DFT-r2SCAN gives tetragonal Sc2AsPO8 (I-4m2) (+0.75% (001) biaxial strain) an electron band mass of 0.89 m_e. DFT-PBEsol predicts that cubic germanium disulfide (Pa-3) (remark: doubtful: it includes the strain energy of another functional's geometry) has a structural energy difference relative to the P42/nmc form of 284.1 meV atom⁻¹. DFT-HSE06 gives tetragonal Ca2ScVO6 (I4/m) (under biaxial strain of +2% in the (001) plane, other dimensions fixed) a calculated band gap of 2.80 eV. r2SCAN+D3(BJ) predicts that trigonal Ge4Si5C3 (P3m1) (at 2 GPa) has a volume per atom of 16.5 A^3/atom. DFT-PBE gives tetragonal lanthanum tantalate (I-4m2) (remark: doubtful: it includes the strain energy of another functional's geometry) a ΔHf of -3.09 eV atom⁻¹. rev-vdW-DF2 predicts that orthorhombic TiSiSe2 (Pmm2) has a volume per atom of 20.2 A^3/atom. PBE+D3 gives In3AlP2As2 (Pm) (remark: doubtful: it includes the strain energy of another functional's geometry) a ΔHf of -0.30 eV atom⁻¹. PET-OMat-S (machine-learned potential) predicts that rhombohedral Sc2In3Al2N7 (R3m) (uniaxial [0001] strain of +1%) has a volume per atom of 11.4 A^3/atom. DFT-PBEsol gives monoclinic Y2ScInN4 (P2/m) (-0.8% (001) biaxial strain) a longest N–neighbour distance in the first coordination sphere of 2.416 Å and a relative change in the (001) interplanar spacing of 0.425 %. revPBE predicts that tetragonal SrPbTi2O6 (P4mm) (remark: doubtful: it includes the strain energy of another functional's geometry) has a ΔHf of -2.54 eV atom⁻¹. DFT (LDA) predicts that trigonal LaAlPAs (P3m1) has a second-order elastic constant C11 of 71.18 GPa, a second-order elastic constant C12 of 33.31 GPa, a second-order elastic constant C13 of 40.80 GPa, a second-order elastic constant C33 of 117.4 GPa and a second-order elastic constant C44 of -34.39 GPa. SevenNet-0+D3(BJ) (machine-learned potential) gives monoclinic Cd3In2GeO8 (Cm) (under biaxial strain of -1.5% in the (001) plane, other dimensions fixed) an elastic strain energy of 5.837 meV atom⁻¹ and a mean in-plane stress (negative in compression) of -4.656 GPa. revPBE gives TaMnPb2Si2 (C2/m) a net magnetization of 0.55 μB per atom. DFT-PBE gives monoclinic HfGeSiN4 (Cm) (-2.4% (001) biaxial strain) a cell length a of 9.767 Å, a unit-cell edge length b of 5.947 Å, a lattice parameter c of 6.172 Å, a density ρ of 7.207 g/cm³, a mean distance to the closest neighbouring atom of 1.830 Å and a shortest center-to-vertex distance in the Hf coordination polyhedron of 2.020 Å. DFT-PBEsol predicts that rhombohedral GeSnSSe (R3m) (at 2 GPa) has a volume per atom of 22.0 A^3/atom. DFT-PBEsol gives monoclinic TiTa4VC4 (C2/m) (-1% (001) biaxial strain) a density of states within about 0.2 eV of the Fermi energy of 0.249 states/eV per atom, an elastic strain energy of 4.396 meV atom⁻¹ and a mean in-plane stress (negative in compression) of -5.876 GPa. PBE+U predicts that orthorhombic SrGdMn2O6 (Cmmm) has a volume per atom of 11.7 A^3/atom. PET-OMat-S+D3(BJ) (machine-learned potential) gives HgZnS2 (P3m1) (-3.6% biaxial strain in the (0001) plane, other dimensions held) a lowest optical-branch frequency at the BZ center (negative for an imaginary mode) of 26.92 1/cm. In the lab, AlSb (F-43m) at ambient pressure shows a volume of 28.86 Å³/atom (diffraction). DFT (LDA) gives AlSb (R-3m) (at 8 GPa) a volume per atom of 19.8 A^3/atom. optB88-vdW predicts that hexagonal Pt6PdSi2 (P-62m) (remark: doubtful: it includes the strain energy of another functional's geometry) has a ΔHf of -0.21 eV atom⁻¹. GW (G0W0 from PBE) predicts that ScVAs2Br2 (Pm) (+1.5% uniaxial strain along [010], other dimensions held) has a calculated band gap of 1.08 eV. Measurements on Cd0.25Zn0.75S (alloy, P63mc) find a band gap of 3.2 eV (film, optical absorption). DFT-PBE gives CdZn3S4 (Cm) (at 12 GPa) a calculated Eg (direct) of 2.125 eV. DFT-PBE predicts that V9Tc4P (P63/mmc) has a net magnetization of 0.00 μB per atom. SevenNet-0 (machine-learned potential) predicts that orthorhombic LiBiCr4O8 (Imm2) (remark: doubtful) has a volume per atom of 11.9 A^3/atom. DFT-PBE predicts that cubic zirconia (Fm-3m) (fixed CeO2 cell) has a lowest optical-branch frequency at the BZ center (negative for an imaginary mode) of -177.4 1/cm. In experiments on unstrained ZnS (sphalerite, F-43m), the band gap is 3.6 eV. WC predicts that 18R-zinc sulfide (R3m) (uniaxial [0001] strain of -1%) has a calculated Eg (direct) of 2.360 eV. DFT-PBE predicts that TbNiSn (Pnma) has a volume per atom of 20.6 A^3/atom. PET-MAD-S 1.6 (machine-learned potential) predicts that hexagonal Ru3AgS3 (P6_3/m) has a K0 of 70 GPa. DFT-PBEsol gives Pb2TiSnO6 (P4/mmm) (remark: without LO-TO splitting) a maximum zone-center phonon frequency (no LO-TO splitting) of 745 1/cm. SevenNet-l3i5 (machine-learned potential) gives RbNbSe3 (Amm2) a lowest optical-branch frequency at the BZ center (negative for an imaginary mode) of 39.93 1/cm. PET-OMAD-S (machine-learned potential) predicts that monoclinic Ga7AlP3As5 (Pm) (-1% (001) biaxial strain) has a volume per atom of 21.4 A^3/atom. DFT-PBEsol predicts that monoclinic Ti6CN5 (P2/m) (+1.6% (001) biaxial strain) has a longest N–neighbour distance in the first coordination sphere of 2.148 Å and a relative change in the (001) interplanar spacing of -1.008 %.